Simulation summary

Nb₃Ta₂ in R-3m, no. 166 by DFT (PBE) -> DOS near E_F (about ±0.2 eV) 1.279 states/eV per atom
CuIrMoW in Pmm2, no. 25 by DFT (PBEsol) -> DOS near E_F (about ±0.2 eV) 0.662 states/eV per atom, Fermi velocity averaged over the Fermi surface 4.107 10⁵ m/s, Hill-averaged shear modulus G_H 121.4 GPa, isotropic Young's modulus in the Voigt–Reuss–Hill (VRH) scheme 320.4 GPa, orientationally averaged unscreened plasma frequency 5.026 eV, direction-averaged ρλ 9.402 10⁻¹⁶ Ω m²
ruthenium monoaluminide in Pm-3m, no. 221, fixed RuSi cell by PW91 (remark: without LO-TO splitting) -> top zone-centre optical mode 346 cm-1
AlP₂ in P6/mmm, no. 191 by PW91 -> DOS near E_F (about ±0.2 eV) 0.392 states/eV per atom, Fermi velocity averaged over the Fermi surface 11.73 10⁵ m/s
rock-salt strontium monoselenide by DFT (PBEsol) -> polycrystalline P-wave velocity 4.268 km s⁻¹, polycrystalline shear wave velocity 2.511 km s⁻¹, θ_D from the mean sound velocity 267.1 K
rock-salt zirconium(IV) carbide by DFT (PBEsol) -> volume per atom 12.7 Å3/atom; vs observed: volume = 12.98 Å³/atom (298 K, diffraction)
Cs2GeH6 in Fm-3m by DFT-LDA -> harmonic mean of the directional hole effective masses 1.233 mₑ, Hill-averaged shear modulus G_H 10.56 GPa, isotropic Young's modulus in the Voigt–Reuss–Hill (VRH) scheme 28.11 GPa, elastic stiffness c11 46.04 GPa, elastic stiffness c12 18.58 GPa
Ni₃Mg₂N in R-3m, no. 166 by SevenNet-0 (machine-learned potential) (remark: without LO-TO splitting) -> top zone-centre optical mode 423 cm-1
CsCl-type AuMg, uniaxial [001] strain of -0.8% by PET-OMat-S (machine-learned potential) -> volume per atom 18.0 Å3/atom; vs observed: unstrained AuMg (Pm-3m): volume = 17.48 Å³/atom (diffraction)
RuMo in P-3m1 by DFT-LDA -> calculated band gap 0.00 eV; vs observed: Mo0.5Ru0.5 (alloy): band gap = 0 eV (a metal, no gap)
B₂NP in P3m1, no. 156, +1.5% equibiaxial strain in (0001) by DFT (PBE) -> volume per atom 9.1 Å3/atom
B20 cobalt monosilicide, under 1.5 GPa by HSEsol -> calculated band gap 0.00 eV
rock-salt strontium monoxide, -1% equibiaxial strain in (111) by HSE06@PBE -> calculated band gap 5.00 eV; vs observed: unstrained SrO (Fm-3m): band gap = 5.7 eV
AlB₂N₂P in I-4m2, no. 119 by DFT (PBEsol) -> elastic stiffness c13 136.6 GPa, elastic stiffness c33 398.0 GPa, elastic stiffness c44 198.7 GPa, Hill-averaged Poisson ratio 0.195, estimated Vickers hardness (empirical correlation) 25.04 GPa, polycrystalline P-wave velocity 11.70 km s⁻¹
AlGaAs₂ in P3m1, no. 156, uniaxial [0001] strain of +1.2% by DFT-LDA -> calculated min. direct gap 0.520 eV
low quartz (silicon(IV) oxide), -1.2% equibiaxial strain in (0001) by DFT (PBEsol) -> lattice parameter along the a axis 4.899 Å, lattice constant c 5.465 Å, density 2.635 g/cm³, average nearest-neighbor distance 1.620 Å, shortest center-to-vertex distance in the Si coordination polyhedron 1.620 Å, d_max from Si to its first coordination shell 1.625 Å; vs observed: unstrained SiO2 (α-quartz, P3221): a = 4.914, c = 5.405 Å; unstrained SiO2 (β-quartz (low-temperature, trigonal), P3121): density = 2.65 g/cm³ (298 K)